- barium zinc fluoride in No. 36: BSE on r2SCAN F K-edge XLD 3.13 Mb, redshift of the first fluorine K-edge peak from the conduction band onset by the Bethe-Salpeter equation 0.7 eV
- Y<sub>4</sub>GeS<sub>3</sub> in No. 65: Meep, on r2SCAN extinction ratio of the wire-grid polariser at a wavelength of 365 nm 14.5 dB, wire-grid polarizer transmittance at 365 nm 66 %
- zinc metagermanate ilmenite: a fit to the RPA's screening (on r2SCAN's bands) screening wavenumber 1.50 Å⁻¹
- Ta<sub>3</sub>Al<sub>2</sub>C in No. 213: r2SCAN meta-GGA shear modulus μ 134 GPa, E-modulus 334 GPa
- lanthanum(III) tungstate in No. 15: r2SCAN meta-GGA bulk modulus 63 GPa; vs lab value: bulk modulus 63.4 GPa (powder, diamond-anvil-cell XRD to 6 GPa)
- Ir<sub>2</sub>NbAl in No. 123: r2SCAN meta-GGA bulk modulus 266 GPa
- BaLa<sub>2</sub>O<sub>2</sub> in No. 164: r2SCAN meta-GGA magnetic moment 0.00 μB/atom
- Ca<sub>2</sub>ZrO<sub>4</sub> in No. 55: r2SCAN meta-GGA lattice thermal conductivity along the a axis at 300 K from the Boltzmann transport equation with r2SCAN 6.83 W/m-K, b-axis κ<sub>l</sub> at T = 300 K obtained by solving the BTE with the r²SCAN functional 6.44 W/m-K, c-axis lattice thermal conductivity at 300 K from the Boltzmann transport equation with r2SCAN 13.32 W/m-K, cutoff MFP giving half of the total lattice thermal conductivity at 300 K by the BTE with the r2SCAN meta-GGA 25.1 nm, average lattice thermal conductivity κ<sub>L</sub> at 300 K without isotope scattering (Boltzmann transport equation, r2SCAN) 8.96 W/m-K, r2SCAN BTE 4ph share of heat-carrying phonon scattering at T = 300 K 5.8 %
- NaNb2O4(AsO4) in P21/c, (10-4) surface: r2SCAN meta-GGA E<sub>surf</sub> 0.85 J m⁻²
- Ni<sub>4</sub>Be<sub>3</sub>Si in No. 166: r2SCAN meta-GGA bulk modulus 204 GPa
- NaAs in No. 19: r2SCAN meta-GGA maximum directional lattice thermal conductivity at 300 K from the Boltzmann transport equation with r2SCAN 1.09 W/m-K
- beta-tantalum oxide nitride: r2SCAN meta-GGA bulk modulus 292 GPa
- SiTeS in No. 55, temperature: 300: r2SCAN+rVV10 maximum directional lattice thermal conductivity at 300 K from the Boltzmann transport equation with r2SCAN 5.85 W/m-K, average lattice thermal conductivity κ<sub>L</sub> at 300 K without isotope scattering (Boltzmann transport equation, r2SCAN) 2.42 W/m-K, r2SCAN BTE 4ph share of heat-carrying phonon scattering at T = 300 K 35.4 %, cutoff MFP giving half of the total lattice thermal conductivity at 300 K by the BTE with the r2SCAN meta-GGA 17.8 nm, lattice thermal conductivity along the a axis at 300 K from the Boltzmann transport equation with r2SCAN 0.55 W/m-K, b-axis κ<sub>l</sub> at T = 300 K obtained by solving the BTE with the r²SCAN functional 0.58 W/m-K
- wurtsalt ZnZrN<sub>2</sub>: r2SCAN with spin-orbit coupling r2SCAN+SOC band gap 2.47 eV
- La<sub>4</sub>Ti<sub>3</sub>O<sub>12</sub> in No. 148: r2SCAN meta-GGA magnetic moment 0.00 μB/atom
- strontium digallide in No. 191: r2SCAN meta-GGA intermediate-to-maximum principal plasma frequency ratio 1, solar absorptance of a flat surface 53 %, light transmittance τ<sub>v</sub> of a layer of thickness 10 nm under daylight illumination 44 %, Q<sub>LSP</sub> (−ε′/ε″) at 250 nm 0.31, reflectance at 250 nm 49 %, variation of reflectance R with polarisation at 250 nm 11 points